## Y2Mo4O15 (P21/c)
r²SCAN+U results
mean atomic volume: 15.9 Å³ per atom
measured: volume = 15.79 Å³/atom (293 K, diffraction)

## LaGeSbO6 (P312)
HSE06 hybrid DFT results
mean atomic volume: 13.2 Å³ per atom

## Ba3Ti2O7 (I4/mmm), no spin
r2SCAN meta-GGA results
mean atomic volume: 14.3 Å³ per atom

## Ca7ZnHf12O32 (Cm)
r2SCAN meta-GGA results
mean atomic volume: 14.1 Å³ per atom